Computed values

formula	space group	system	method	remark	average volume per atom [Å³/atom]	measured
Hf2CB	P4/nmm	-	r2SCAN	-	13	-
K4 Na4 O1 S1 Se2	I4mm, tetragonal	-	MACE-MPA-0 (machine-learned potential)	-	26	-
Ga1 In1 N6 Sc4	P3m1, trigonal	-	PET-OMAD-S (machine-learned potential)	-	11	-
Pd4S	P-421c	+3.6% uniaxial strain along [100]	PET-OMat-S (machine-learned potential)	-	15	-
MgAl2O4	Cmcm	+1% uniaxial strain along [001]	r2SCAN	-	9	unstrained MgAl2O4 (Fd-3m): volume 9.87 Å³/atom (diffraction)
Bi2 O6 Sr1	P3̄1m, trigonal	(101̄0) plane strained biaxially by +1.5%	r2SCAN	-	16	unstrained Bi2 O6 Sr1 (P-31m): volume 15.77 Å³/atom (diffraction)
Ag2 Au1 Sc1	P4mm, tetragonal	-	SevenNet-0 (machine-learned potential)	-	19	-
H2 Hg2 O3	P3̄m1, trigonal	-	PBEsol+D3(BJ)	-	11	-
As1 Mg2 P7	P1, triclinic	(001) plane strained biaxially by -2%	LDA	-	19	-
Ba1 Cd3 O8 Sn2	Pm, monoclinic	-	PBEsol	-	14	-
Hf2TiS3Se2Te	Cm	-	rVV10	-	24	-
GaAl3As2Sb2	P-4m2	-	r2SCAN	-	26	-
Cr2 Ti1 W1	Fm3̄m, cubic	-	PBEsol	-	13	-
Cu2 O3 Sr1	Cmmm, orthorhombic	-	HSE06	-	13	-
Bi1 Mg2 N1	R3̄m, rhombohedral	-	HSE06	-	17	-
ZnSiS3	R-3	-	SevenNet-l3i5 (machine-learned potential)	-	21	-
Mg1 Ti1 Zr2	P4/mmm, tetragonal	-	PET-MAD-S 1.6 (machine-learned potential)	-	22	-
SrAg2PtGe	I4mm	-	HSE06	-	22	-
B5 N4 P1	I4̄, tetragonal	[001] axis strained uniaxially by +1.6%	PET-OMat-S (machine-learned potential)	-	7	-
Cd1 Cu4 Sc1	F4̄3m, cubic	(110) plane strained biaxially by -1.2%	r2SCAN+SOC	-	14	-
In1 Sb1	-	[001] axis strained uniaxially by +1.2%	BEEF-vdW	-	38	unstrained In1 Sb1 (F-43m): volume 33.85 Å³/atom (diffraction)
SrCaCuGa	R3m	-	r2SCAN+rVV10	-	30	-
SiGe3C4	P-43m	-	LDA	-	11	-
Cu1 Mn1 Zn6	P4/mmm, tetragonal	(001) plane strained biaxially by -1%	PBEsol	doubtful: it relaxed to a cell whose proportions differ from the given one's by over 8%	13	-